Computed values

When Sc3InS6 (space group R3) is calculated with r2SCAN, the lattice contribution to the thermal conductivity along a at 300 K (Boltzmann transport, r2SCAN functional) is 2.75 W m-1 K-1, the lattice thermal conductivity along the b axis at 300 K (BTE, r2SCAN) is 2.75 W m-1 K-1, the lattice contribution to the c-axis thermal conductivity at 300 K from Boltzmann transport theory at the r2SCAN level is 3.14 W m-1 K-1, the Λ$_{50}$ at 300 K (phonon BTE, r2SCAN) is 47.9 nm, the isotope-pure κ$_{ph}$ at T = 300 K, averaged over directions (BTE, r2SCAN) is 2.88 W m-1 K-1 and the 4ph scattering rate Γ$_{4ph}$ normalised by the total rate for heat-carrying modes at 300 K (BTE with r2SCAN force constants) is 6.0 %. When tristrontium aluminate (space group R$\bar{3}$, no. 148) is calculated with HSE06, of the electrons alone, at long wavelengths, the Δn is 0.014 and the real part of the refractive index is 1.705. As measured, Sr3Al2O6 (Pa-3) has a refractive index of 1.728 (powder, at 589 nm, grain immersion). We ran r2SCAN on the (102) surface of In3AlP4 (space group I-42m) and found that its surface energy per unit area is 0.80 J m⁻². We ran r2SCAN on InCdAgPo$_3$ (space group Cm, no. 8) (remark: without scattering by electrons; metallic, and in good metals electrons carry most of the heat; the lattice part leaves out scattering by electrons, so may be too high) and found that its lattice contribution to the thermal conductivity along a at 300 K (Boltzmann transport, r2SCAN functional) is 0.73 W m-1 K-1, its lattice thermal conductivity along the b axis at 300 K (BTE, r2SCAN) is 0.86 W m-1 K-1, its lattice contribution to the c-axis thermal conductivity at 300 K from Boltzmann transport theory at the r2SCAN level is 0.70 W m-1 K-1, its isotope-pure κ$_{ph}$ at T = 300 K, averaged over directions (BTE, r2SCAN) is 0.77 W m-1 K-1 and its r2SCAN Boltzmann-transport lattice thermal conductivity κ$_l$ along the best-conducting direction at 300 K is 0.86 W m-1 K-1. We ran HSEsol on TlTeI$_3$ (space group P2$_1$/c, no. 14) and found that its magnetic moment is 0.00 μ_B/atom. We ran r2SCAN on C54 titanium digermanide (space group Fddd, no. 70) and found that its volume per atom is 15.8 Å3/atom. In experiments on it, the volume is 15.97 Å³/atom (diffraction). When V$_2$InO$_5$ (space group Cmcm, no. 63) is calculated with r2SCAN (remark: without scattering by electrons or spins; metallic, and in good metals electrons carry most of the heat; the lattice part leaves out scattering by electrons, so may be too high), the lattice contribution to the thermal conductivity along a at 300 K (Boltzmann transport, r2SCAN functional) is 5.32 W m-1 K-1, the lattice thermal conductivity along the b axis at 300 K (BTE, r2SCAN) is 3.74 W m-1 K-1, the lattice contribution to the c-axis thermal conductivity at 300 K from Boltzmann transport theory at the r2SCAN level is 4.36 W m-1 K-1, the isotope-pure κ$_{ph}$ at T = 300 K, averaged over directions (BTE, r2SCAN) is 4.48 W m-1 K-1 and the r2SCAN Boltzmann-transport lattice thermal conductivity κ$_l$ along the best-conducting direction at 300 K is 5.32 W m-1 K-1. We ran r²SCANh on Al$_2$Cu$_2$TeSe$_3$ (space group C2, no. 5) and found that its electronic contribution to the dielectric constant is 6.76, its frequency of the lowest Γ-point optical mode is 63 cm-1 and its highest phonon frequency at Γ with the non-analytical term correction is 382 cm-1. We ran Kwant, on bands from r²SCAN with spin-orbit coupling on Sr2Sn (space group Pnma) (donors: 5, acceptors: 5, bias: 0.3) and found that its J$_{tunnel}$ at 0.3 V reverse bias is 5.17 log₁₀ of A/cm², its zero-bias tunneling resistance is -4.2 log₁₀ of Ω cm² and its tunnel diode peak current density J$_P$ is 2.5 log₁₀ of A/cm². When Mg4CdTe5 (space group R3m) is calculated with r2SCAN, the ΔH$_f$ is -0.96 eV per atom. We ran r2SCAN on Ba3Ga3Si (space group Imm2) and found that its incompressibility is 30 GPa. We ran phonons at Γ and the response to a field (r²SCAN+rVV10) on BiSiTe$_3$ (space group P$\bar{3}$1m, no. 162) and found that its AMSET input static dielectric constant ε$_0$ is 25.9 and its effective polar phonon energy is 15 meV. We ran r2SCAN on the (20$\bar{1}$) surface plane of V$_3$Ti$_4$ (space group P2$_1$/m, no. 11) and found that its surface energy per unit area is 2.17 J m⁻². We ran r²SCAN+rVV10 on NaAgCd2F6 (space group Pmc21) and found that its calculated density is 5.56 g/cm3, its formation energy with respect to competing phases is 45 meV per atom and its E$_{coh}$ is 3.53 eV per atom. When ilmenite-type VCuO$_3$ (space group R$\bar{3}$, no. 148) (start: r²SCAN, carriers: electrons) is calculated with G0W0@r²SCAN, with spin-orbit coupling where it matters, averaged at 300 K, over all directions, the mean G₀W₀ electron effective mass is 3.28 m_e. When BeMgSi$_2$Sb$_4$ (space group I$\bar{4}$, no. 82) is calculated with HSE06, the computed smallest direct band-gap energy E$_g$,dir is 1.40 eV, the calculated density is 4.40 g/cm3 and the formation energy with respect to competing phases is 103 meV per atom.